HSE06 gives alpha-CdO<sub>4</sub>S a computed lowest direct bandgap of 5.57 eV.
r2SCAN gives F<sub>4</sub>La<sub>3</sub>O<sub>4</sub>Y [No. 215] a net spin moment of 0.00 Bohr magnetons per atom.
r2SCAN predicts that KPtRb [No. 216] has a computed energy band gap of 1.70 eV.
r2SCAN predicts that KYSb4O12 [P-31m] has a formation energy of -1.97 eV/atom.
r2SCAN predicts that Be<sub>2</sub>CoCu [No. 225] has a mean atomic volume of 9.1 Å3/atom.
a learned potential, at 300 K with vibrations, on a structure that the potential relaxed and DFT didn't predicts that As<sub>2</sub>Ni<sub>2</sub>Tb [No. 129] has a mean atomic volume at room temperature from a machine-learned force field with lattice vibrations of 15.97 Å3/atom.
r2SCAN gives BaZnPb [P63/mmc] a width of the hyperbolic energy window of 0.00 eV, a metric chroma (C*) of 11, a CIE L* of 71, a red–green coordinate a* of 11, a CIE 1976 colour parameter b* of -3 and a solar absorptance α<sub>s</sub> (flat surface) of 50 %.
strained cells' stresses (r²SCAN+rVV10) predicts that Bi<sub>2</sub>I<sub>2</sub>Mg [No. 166] (temperature: 300, bands: hse06, carriers: holes, doping: 19) has a longitudinal modulus C<sub>L</sub> as entered in AMSET of 30 GPa.
isotropic Eliashberg theory in r²SCAN gives L10 PtZn a T<sub>c</sub> (isotropic Migdal–Eliashberg) of 0.0 K.
r2SCAN predicts that Ga<sub>3</sub>Nb<sub>5</sub> [No. 140] has a net spin moment of 0.00 Bohr magnetons per atom.
r²SCAN+rVV10 predicts that BaYCuTe3 [Cmcm] has a mean atomic volume of 30.9 Å3/atom. As measured, it has a volume of 30.44 Å³/atom (diffraction).
r2SCAN predicts that B2 PdSc (wavelength: 633, thickness: 10) has a red–green coordinate a* of 8, a CIE 1976 colour parameter b* of 28, a metric chroma (C*) of 29, a solar absorptance α<sub>s</sub> (flat surface) of 37 %, a VLT of a 10 nm film of 60 % and a width of the hyperbolic energy window of 0.00 eV.
r2SCAN predicts that cubic OSZr has a crystal density of 4.94 g cm⁻³, an energy above the convex hull of competing phases of -31 meV per atom and a cohesive energy per atom of 6.63 eV/atom. Measurements on it find a density of 4.87 g/cm³ (cubic).
r2SCAN gives B<sub>3</sub>N<sub>3</sub>O<sub>4</sub>Si<sub>2</sub> [No. 8] (NM calculation) a mean atomic volume of 12.3 Å3/atom.
r2SCAN gives AlB<sub>2</sub>Nb<sub>2</sub> [No. 127] a formation energy of -0.56 eV/atom.
PBEsol gives GeS<sub>4</sub>SrZn [No. 82] a formation energy of -1.03 eV/atom.
rVV10 predicts that Cl<sub>3</sub>Zr [No. 193] has a crystal density of 3.12 g cm⁻³ and a total DOS at the Fermi energy of 0.37 per eV per atom. Experiment gives Cl3Zr (phase not stated) a density of 3 g/cm³ (291 K).
r²SCAN, from the Fermi surface predicts that cubic perovskite NbO<sub>3</sub>Sr has an average plasma frequency of 4.83 eV.
r²SCAN+rVV10 gives Pd2TeCl2 [Ibam] a net spin moment of 0.00 Bohr magnetons per atom.
r2SCAN gives CsO<sub>2</sub>Y [No. 194] a static ε<sub>r</sub> of 16.1.
r²SCAN+rVV10 gives CaTe<sub>3</sub> [No. 3] (NM calculation) a mean atomic volume of 33.1 Å3/atom.
r2SCAN gives AsO<sub>4</sub>Sb [No. 14] a crystal density of 5.17 g cm⁻³ and a cohesive energy per atom of 4.11 eV/atom.
r2SCAN predicts that O<sub>5</sub>SbTl<sub>5</sub> [No. 36] has a net spin moment of 0.00 Bohr magnetons per atom.
HSE06 gives CF4MgN2NaSc [Pnma] a computed lowest direct bandgap of 5.28 eV.